At the r2SCAN level, C₂MoTi (P6₃/mmc, No. 194) shows a bulk modulus K of 317 GPa. According to r2SCAN, HfN₄O₄Sc₇ (P4/mmm, No. 123) has a bulk modulus K of 214 GPa. According to r2SCAN, LaMn₂P₄ (I4/mmm, No. 139) has a bulk modulus K of 108 GPa. At the r2SCAN level, Mn₁₂RuSn₃ (Im3̄m, No. 229) shows a bulk modulus K of 84 GPa. At the MS2 level, Au₂Pd (Immm, No. 71) shows a bulk modulus K of 188 GPa. At the r2SCAN+U level, InCr2W2O3F9 (R32) shows a bulk modulus K of 73 GPa. According to PBEsol, trimanganese silicide (Pm3̄n, No. 223) has a bulk modulus K of 243 GPa. According to r2SCAN, CoNiSi (Pnma, No. 62) has a bulk modulus K of 210 GPa. According to r2SCAN+U, Cd₄CoMo₁₂O₄₈Zn₇ (P1, No. 1) has a bulk modulus K of 138 GPa. According to PBEsol, Ba₄O₁₂Tc₃ (R3̄m, No. 166) has a bulk modulus K of 126 GPa. According to r2SCAN+U, Al₃H₄NiO₈ (Pmn2₁, No. 31) has a bulk modulus K of 147 GPa. According to r2SCAN, ordered Hg₀.₂₅Zn₀.₇₅S (Pmn2₁, No. 31) has a bulk modulus K of 73 GPa. When PON (cristobalite-type, I-42d) is measured, the bulk modulus is 80 GPa (298 K, rough Birch-Murnaghan fit to all P-V data, including above the 12-20 GPa transition, synchrotron X-ray diffraction compression). At the r2SCAN level, phosphorus oxynitride (Cmcm, No. 63) shows a bulk modulus K of 237 GPa. At the r2SCAN+U level, O₅V₂Zr (C2/c, No. 15) shows a bulk modulus K of 196 GPa. At the r2SCAN level, CaGe₂MgO₆ (C2/c, No. 15) shows a bulk modulus K of 106 GPa. At the r2SCAN level, Ge₅Mn₃Ni₂₄ (R3̄m, No. 166) shows a bulk modulus K of 203 GPa. According to r2SCAN, CuRhTa (Pnma, No. 62) has a bulk modulus K of 227 GPa. According to r2SCAN+U, CuFe5O8 (F-43m) has a bulk modulus K of 183 GPa. According to r2SCAN+U, O₄TcTi (I4̄m2, No. 119) has a bulk modulus K of 183 GPa. At the r2SCAN+rVV10 level, O₂₅P₁₂ (P2₁/m, No. 11) shows a bulk modulus K of 48 GPa. According to PBEsol, Al₆Fe₃MoSi₂ (P4/nmm, No. 129) has a bulk modulus K of 169 GPa. According to r2SCAN+U, lithium nickelate (I4₁/amd, No. 141) has a bulk modulus K of 141 GPa. According to r2SCAN, Mn5Ge3 (P63/mcm) has a bulk modulus K of 104 GPa. According to r2SCAN+U+rVV10, iron(III) antimonate (I4₁md, No. 109) has a bulk modulus K of 211 GPa. According to r2SCAN, CuHg₂Pd₂Pt (P4mm, No. 99) has a bulk modulus K of 150 GPa. At the r2SCAN level, YB3O6 (Ibam) shows a bulk modulus K of 155 GPa. At the r2SCAN+rVV10 level, As₂Mn₆Te₃ (Cmme, No. 67) shows a bulk modulus K of 32 GPa. At the r2SCAN level, CsFeMoO₅ (P2₁2₁2₁, No. 19) shows a bulk modulus K of 16 GPa. At the r2SCAN+rVV10 level, Ag₂Ba₂Bi₂PbTe₄ (P3̄m1, No. 164) shows a bulk modulus K of 39 GPa. As measured, CrB2 (P6/mmm) has a bulk modulus of 240.2 GPa (single crystal, 300 K, rectangular parallelepiped resonance). At the r2SCAN level, AlB2-type chromium diboride shows a bulk modulus K of 227 GPa. According to r2SCAN, V6Fe3B (Cmcm) has a bulk modulus K of 160 GPa. According to r2SCAN, N₄Ta₃Ti (Pm3̄m, No. 221) has a bulk modulus K of 342 GPa.